Simulation summary

We ran DFT-HSE06 on the (10-11) surface of Sc4HfN4 (space group R-3m) (8.2 Å film) and found that its work function Φ is 3.47 eV. When the Pd5 Si1 Zn2 (100) surface (space group Pbam, #55) (slab thickness = 10.7 Å) is calculated with DFT-PBEsol, the work function Φ is 4.54 eV. We ran HSE12s on the (100) surface of SrCaSb (space group I4/mmm) (12.1 Å film) and found that its work function Φ is 2.85 eV. When the Fe1 Ni3 Pt4 (100) surface (space group I4/mmm, #139) (slab thickness = 3.8 Å) is calculated with DFT-HSE06, the work function Φ is 5.00 eV. When the Nb5 W2 (100) surface (space group I4/mmm, #139) (slab thickness = 6.4 Å) is calculated with r²SCAN+SOC, the work function Φ is 3.75 eV. We ran r²SCAN+SOC on the Ti2 W1 (110) surface (space group I4/mmm, #139) (slab thickness = 6.8 Å) and found that its work function Φ is 4.63 eV. We ran DFT (LDA) on the Co1 Pt2 W1 (100) surface (space group I4/mmm, #139) (slab thickness = 7.5 Å) and found that its work function Φ is 5.12 eV. In the lab, Sn0.5Pb0.5S (alloy, orthorhombic layered (SnS type), Pnma) shows a work function of 4.2 eV (film, (100) face, UPS). When the Pb1 S2 Sn1 (100) surface (space group Pmmn, #59) (slab thickness = 6.2 Å) is calculated with DFT-PBEsol (remark: doubtful), the work function Φ is 4.02 eV. We ran MS-PBEl on the Al5 Cu2 Ni2 Ru1 (110) surface (space group P4/mmm, #123) (slab thickness = 8.4 Å) and found that its work function Φ is 4.70 eV. When the Co1 Mg1 Ru1 Si1 (110) surface (space group F-43m, #216) (slab thickness = 12.3 Å) is calculated with r²SCAN+rVV10, the work function Φ is 4.33 eV. We ran DFT-HSE06 on the As2 Pt1 Rb4 (11-20) surface (space group R-3m, #166) (slab thickness = 14.5 Å) and found that its work function Φ is 2.24 eV. When the (010) surface of ScTiGe4 (space group Amm2) (5.6 Å film) is calculated with DFT-HSE06, the work function Φ is 4.35 eV.